First-principles data

| crystal | space group | system | lab value | functional | remark | result |
|---|---|---|---|---|---|---|
| CdPbSSe | R3m | on the lattice of MgPbSSe | - | LDA (VWN) | - | theoretical smallest direct gap 0.897 eV |
| LiSb$_{3}$O$_{4}$Br$_{2}$ | No. 38 | +2% biaxial strain in the (100) plane, other dimensions held | - | optB88-vdW | - | theoretical smallest direct gap 2.412 eV |
| Al5PSb4 | R3m | +0.5% biaxial strain in the (0001) plane | - | HSE06 | - | theoretical smallest direct gap 0.919 eV; hole mass (harmonic mean over directions) 0.224 m_e; energy relative to the unstrained cell 0.538 meV/atom; mean in-plane stress, positive in tension 0.647 GPa |
| In6S7 | P21/m | +1.5% biaxial strain in the (001) plane, other dimensions held | unstrained In6S7 (P21/m): band gap = 0.64 eV (single crystal, electrical conductivity and Hall coefficient against temperature) | r2SCAN | - | theoretical smallest direct gap 0.632 eV |
| Cs$_{2}$SiF$_{6}$ (cesium hexafluorosilicate) | No. 225 | +1% biaxial strain in the (111) plane | - | HSE06 | - | theoretical smallest direct gap 9.032 eV; energy relative to the unstrained cell 0.303 meV/atom; mean in-plane stress, positive in tension 0.227 GPa |
| ordered GeS$_{0.25}$Te$_{0.75}$ | No. 160 | - | - | r2SCAN50 | doubtful | theoretical smallest direct gap 1.942 eV |
| CH$_{3}$Br | No. 36 | - | - | HSEsol | - | theoretical smallest direct gap 6.011 eV |
| CrSi$_{2}$ (chromium disilicide) | No. 70 | - | CrSi2 (P6222): smallest direct gap = 0.67 eV (optical absorption) | HSE06 | - | theoretical smallest direct gap 1.104 eV; median energy of the optical transitions 4.171 eV |